Calculated properties

* WB4 [P63/mmc]: r2SCAN meta-GGA shear modulus μ 230 GPa, E 552 GPa
* Cu3Fe3Sc5CrO15 [P31m]: r²SCAN+U maximum atomic magnetic moment μ_max 3.78 Bohr magnetons, net magnetization 0.00 T, energy gain of the FM state over the most stable alternative spin configuration -186 meV per magnetic atom
* Rb2(NH2)Cl [#62]: r²SCAN+rVV10 volumetric mass density 2.91 g/cc, energy above the lowest-energy combination of other phases 23 meV/atom, cohesive energy per atom 3.10 eV per atom
* Ti2Ni3Bi3 [#83]: r²SCAN+rVV10 total magnetic moment per atom 0.00 μ_B/atom
* rock-salt chromium mononitride [#225]: HSE06 hybrid DFT calculated band gap E_g 1.47 eV
* Au4MoO4 [#14]: r2SCAN meta-GGA volume 14.8 Å3/atom
* Fe3Ni4Zn [#123]: r2SCAN meta-GGA total magnetic moment per atom 1.41 μ_B/atom
* CsCrN2 [#227]: r2SCAN meta-GGA bulk elastic modulus 113 GPa
* ordered In2.5Al0.5O2 [#2]: r2SCAN meta-GGA volumetric mass density 6.65 g/cc, energy above the lowest-energy combination of other phases 31 meV/atom, cohesive energy per atom 4.26 eV per atom, DOS at the Fermi level 0.15 per eV per atom
* Sr8Ni4O15 [#47]: r²SCAN+U shear modulus μ 62 GPa, E 158 GPa
* Zn3Mn5O8 [#26]: r²SCAN+U volume 12.7 Å3/atom
* BaSiBi [#1]: r2SCAN meta-GGA volumetric mass density 5.60 g/cc, energy above the lowest-energy combination of other phases 119 meV/atom, cohesive energy per atom 3.61 eV per atom, DOS at the Fermi level 0.08 per eV per atom
* SrTiTeO5 [C2/c]: r2SCAN meta-GGA total magnetic moment per atom 0.00 μ_B/atom
* half-Heusler lanthanum platinum bismuthide [#216]: r2SCAN meta-GGA total magnetic moment per atom 0.00 μ_B/atom
* La2I3Br2 [#11]: r²SCAN+D4 volumetric mass density 5.24 g/cc, energy above the lowest-energy combination of other phases -4 meV/atom
* HfP2S6 [Fdd2]: r2SCAN meta-GGA bulk elastic modulus 13 GPa
* HfNb2S [#129]: r2SCAN meta-GGA total magnetic moment per atom 0.00 μ_B/atom
* SrRuO4 [#57]: r2SCAN meta-GGA volumetric mass density 5.67 g/cc, cohesive energy per atom 5.01 eV per atom, DOS at the Fermi level 0.316 per eV per atom
* CdNiO2 [#166]: r²SCAN+U spin-spiral stabilization energy relative to the most stable collinear configuration 0.8 meV per magnetic atom, twist rate of the spin spiral 240 ° per nm, modulation period of the spiral spin structure 15 Å, deviation from collinearity of the nearest mutually rotated spins in the spin spiral 75 degrees
* V2MnB2 [#127], double counting: fixed, bands: r2scan, kelvin: 600: r²SCAN+DMFT at 600 K with a fixed double counting, paramagnetic DMFT bandgap E_g in the PM phase 0.0 eV, m*/m_band (DMFT) 1.23, DMFT electronic specific heat coefficient per formula unit 8.4 mJ/(mol K²), maximum single-axis long-lived local moment of the paramagnetic phase from DMFT 0.21 Bohr magnetons, largest instantaneous local magnetic moment along one axis from DMFT 1.79 Bohr magnetons
* hexagonal rubidium hexafluorogermanate [#186]: r2SCAN meta-GGA shear modulus μ 12 GPa, E 32 GPa
* SnMoO4 [C2]: r2SCAN meta-GGA volume 18.9 Å3/atom
* Ti2Nb7WTe4Se12 [#187]: r2SCAN meta-GGA total magnetic moment per atom 0.00 μ_B/atom
* zinc-blende iron monoarsenide: r2SCAN meta-GGA maximum atomic magnetic moment μ_max 3.23 Bohr magnetons, net magnetization 0.00 T, magnitude of the spin polarization at the Fermi level 0.00 %, energy gain of the FM state over the most stable alternative spin configuration -334.1 meV per magnetic atom [expt.: FeAs (orthorhombic MnP-type, Pnma): ordered moment = 0.5 μB (powder, for Fe, 12 K, neutron diffraction)]
* AlSbF8 [#15]: r2SCAN meta-GGA ΔH_f -2.95 eV per atom
* Mn2Nb20O17 [#139]: r2SCAN meta-GGA (remark: the magnetic order is undecided) maximum atomic magnetic moment μ_max 3.37 Bohr magnetons, net magnetization 0.00 T, magnitude of the spin polarization at the Fermi level 0.00 %, energy gain of the FM state over the most stable alternative spin configuration -2 meV per magnetic atom
* ThRe3O3 [#67]: r2SCAN meta-GGA volume 13.9 Å3/atom
* BaMnSc2S5 [P63/mmc]: r2SCAN meta-GGA maximum atomic magnetic moment μ_max 3.98 Bohr magnetons, net magnetization 0.00 T, magnitude of the spin polarization at the Fermi level 0.00 %, energy gain of the FM state over the most stable alternative spin configuration -98 meV per magnetic atom
* AgZrNS [#59]: r2SCAN meta-GGA volumetric mass density 5.76 g/cc, energy above the lowest-energy combination of other phases 57 meV/atom, cohesive energy per atom 5.31 eV per atom
* K3CoO2 [#62]: r2SCAN meta-GGA total magnetic moment per atom 0.00 μ_B/atom
* In3MoO6 [#146], start: HSE06: spin-polarised G₀W₀@HSE06 E(lowest unoccupied d) − E_CBM (G₀W₀/HSE06) 2.43 eV
* Re4Ir5B [#187]: r2SCAN meta-GGA volume 13.6 Å3/atom